## Zr2SiPTe2 [P-4m2]
r²SCAN+D3(BJ) results
atomic volume: 22.4 Å3/atom

## orthorhombic TlInS [Cmcm, No. 63], -2.4% biaxial strain in the (001) plane
DFT (LDA) results
atomic volume: 24.5 Å3/atom

## trigonal TiV2CN2 [P3m1, No. 156]
DFT-PBEsol results
atomic volume: 9.0 Å3/atom

## monoclinic Ag2ZnGeSeS3 [Cm, No. 8]
DFT-r2SCAN results
atomic volume: 22.2 Å3/atom

## orthorhombic PrInSe2 [Amm2, No. 38]
DFT-PBEsol results
atomic volume: 24.5 Å3/atom

## tetragonal Ba4SbBiO [I4mm, No. 107]
PET-OMAD-S (machine-learned potential) results
atomic volume: 36.2 Å3/atom

## triclinic gold tribromide [P-1, No. 2]
DFT (LDA) results
atomic volume: 27.0 Å3/atom
measured: AuBr3 (P21/c): volume 30.66 Å³/atom (diffraction)

## cubic Ba3MgSe4 [Pm-3m, No. 221]
PET-OMAD-S (machine-learned potential) results
atomic volume: 32.5 Å3/atom

## tetragonal Ag2TlPO4 [I-42m, No. 121]
SevenNet-l3i5+D3(BJ) (machine-learned potential) results
atomic volume: 15.1 Å3/atom

## tetragonal KNaTl2Si2 [P4mm, No. 99]
PET-OMat-S (machine-learned potential) results
atomic volume: 29.2 Å3/atom

## cubic FeTaF6 [Fm-3m, No. 225], +2% uniaxial strain along [001]
DFT-PBEsol results
atomic volume: 16.4 Å3/atom

## orthorhombic HfRhNiCu [Pmmm, No. 47], +0.8% biaxial strain in the (001) plane
WC results
atomic volume: 13.7 Å3/atom

## tetragonal Ca2SSe [P4/mmm, No. 123], -0.75% biaxial strain in the (001) plane
DFT-r2SCAN results
atomic volume: 24.4 Å3/atom

## rhombohedral In6WO12 [R-3, No. 148], -3.6% uniaxial strain along [0001]
DFT-PBEsol results
atomic volume: 12.2 Å3/atom
measured: unstrained In6WO12 (R-3): volume 12.19 Å³/atom (diffraction)

## fcc iridium, +0.8% uniaxial strain along [110]
GFN1-xTB (tight binding) results
atomic volume: 15.3 Å3/atom
measured: unstrained Ir (Fm-3m): volume 14.15 Å³/atom (diffraction)

## monoclinic CaZrGeO5 [C2/c, No. 15], +1.6% biaxial strain in the (001) plane
DFT-r2SCAN results
atomic volume: 13.7 Å3/atom

## RhCu3 [Pmmm]
DFT (LDA) results
atomic volume: 11.7 Å3/atom

## monoclinic CaRu2S4O2 [C2, No. 5]
MACE-MPA-0 (machine-learned potential) results
atomic volume: 17.1 Å3/atom

## tetragonal Au3AgCu2 [P4/mmm, No. 123]
DFT-r2SCAN results
atomic volume: 15.5 Å3/atom

## monoclinic BaCF [C2/m, No. 12], -1.2% biaxial strain in the (001) plane
DFT-PBEsol results
atomic volume: 20.6 Å3/atom

## rhombohedral gallium(II) sulfide [R-3m, No. 166], -1% uniaxial strain along [11-20]
MACE-MPA-0+D3(BJ) (machine-learned potential) results
atomic volume: 21.9 Å3/atom
measured: unstrained GaS (P63/mmc): volume 21.57 Å³/atom (diffraction)

## 2H-ScCuO2, -3% uniaxial strain along [1-100]
r²SCAN+D3(BJ)-ATM results
atomic volume: 12.4 Å3/atom
measured: unstrained ScCuO2 (P63/mmc): volume 12.79 Å³/atom (250 K, diffraction)

## hexagonal NbCu2 [P6/mmm, No. 191]
MACE-MPA-0 (machine-learned potential) results
atomic volume: 14.0 Å3/atom

## monoclinic ScCl2Br [C2/m, No. 12]
HSE06+D3 results
atomic volume: 28.6 Å3/atom

## rhombohedral In3Al2As2Sb3 [R3m, No. 160]
DFT-HSE06 results
atomic volume: 30.0 Å3/atom

## AgF [P63/mmc], -1.2% biaxial strain in the (0001) plane
DFT-r2SCAN results
atomic volume: 14.0 Å3/atom
measured: unstrained AgF (Fm-3m): volume 14.89 Å³/atom (diffraction)

## rhombohedral Rb4KH5 [R-3m, No. 166]
DFT-r2SCAN results
atomic volume: 26.1 Å3/atom

## cubic PdSn2 [Fm-3m, No. 225]
DFT (LDA) results
atomic volume: 21.7 Å3/atom
measured: PdSn2 (I41/acd): volume 21.37 Å³/atom (diffraction)

## rhombohedral Mg2CdZn2S5 [R3m, No. 160]
PET-OMat-S (machine-learned potential) results
atomic volume: 22.5 Å3/atom

## cubic Si4C3Ge [P-43m, No. 215], at 16 GPa
WC results
atomic volume: 11.7 Å3/atom

## triclinic Mo3WO12 [P1, No. 1], +3% biaxial strain in the (001) plane
r²SCAN+SOC results
atomic volume: 13.5 Å3/atom

## Ta6NiPt3 [Amm2], -0.75% biaxial strain in the (100) plane
PET-OMat-S (machine-learned potential) results
atomic volume: 16.7 Å3/atom